Within AM05, hafnium dioxide (P4₂/nmc) is found to have a calculated smallest direct gap of 4.745 eV. Experiment gives HfO2 (monoclinic, P21/c) a smallest direct gap of 5.61 eV (powder, 300 K, diffuse reflectance).
the tungsten molybdenum oxide WMoO₆ (P4/n) was studied in HSE06@PBE, where its calculated smallest direct gap equals 2.506 eV.
Within DFT-r2SCAN, Ca3 Ge1 O1 (Pm3̄m) (in the unit cell of Ca₃PbO) is found to have a calculated smallest direct gap of 0.348 eV. In the lab, unstrained Ca3 Ge1 O1 (Imma) shows a band gap of 0.8 eV (powder, diffuse reflectance).
the lanthanum lutetium aluminum oxide LaLuAl₂O₆ (R32) was studied in DFT-PBEsol, where its calculated smallest direct gap equals 4.880 eV.
the gallium aluminum nitride GaAl₂N₃ (P3m1) was studied in DFT-PBE, where its calculated smallest direct gap equals 2.815 eV. In experiments on GaAl2N3 (alloy, P63mc), the band gap is 4.87 eV (film, optical transmittance and reflectance).
aluminium hydride (R3̄c) (-2.25% biaxial strain parallel to (101̄0), zero out-of-plane strain) was studied in GW (G0W0 from PBE), where its calculated smallest direct gap equals 5.096 eV. As measured, unstrained AlH3 (R-3c) has an optical gap of 3.72 eV (powder, UV-vis diffuse reflectance absorption edge).
the tantalum vanadium oxide TaVO₅ (I4mm) was studied in AM05 (remark: doubtful: the gap is so narrow that the bands may be crossed or inverted), where its calculated smallest direct gap equals 0.086 eV.
the mercury magnesium selenide HgMgSe₂ (P3m1) was studied in PBE0, where its calculated smallest direct gap equals 1.218 eV.
the scandium indium nitride ScInN₂ (P4̄m2) was studied in GW (G0W0 from PBEsol), where its calculated smallest direct gap equals 2.585 eV.
BeSe (P63/mmc) was studied in DFT (LDA), where its calculated smallest direct gap equals 2.422 eV. When BeSe (zincblende, F-43m) is measured, the smallest direct gap is 5.5 eV (direct gap at zone centre).
ceria (cerium(IV) oxide) (+2% uniaxial strain parallel to [110]) was studied in DFT-HSE06, where its calculated smallest direct gap equals 3.518 eV. Experimentally, unstrained CeO2 (cubic fluorite, Fm-3m) has a smallest direct gap of 3.27 eV (powder, UV-vis absorption).
the rubidium silver iodide Rb₂AgI₃ (P3̄m1) was studied in DFT-r2SCAN, where its calculated smallest direct gap equals 2.976 eV.
Mo1 S1 Se1 (P6̄m2) was studied in DFT-PBE, where its calculated smallest direct gap equals 0.871 eV.
Within PBE+D3(BJ), zirconium(IV) sulfide (P3̄m1) is found to have a calculated smallest direct gap of 1.417 eV.
the tungsten molybdenum sulfide WMoS₄ (P6̄m2) was studied in optB88-vdW, where its calculated smallest direct gap equals 1.451 eV. Measurements on Mo0.5W0.5S2 (alloy, 2H, P63/mmc) find a smallest direct gap of 1.94 eV (80 K, reflectance spectroscopy).
zirconium(IV) selenide (Pca2₁) (at 7.5 gigapascals) was studied in LAK, where its calculated smallest direct gap equals 1.171 eV. Measurements on ZrSe2 (P-3m1) at ambient pressure find a smallest direct gap of 1.61 eV.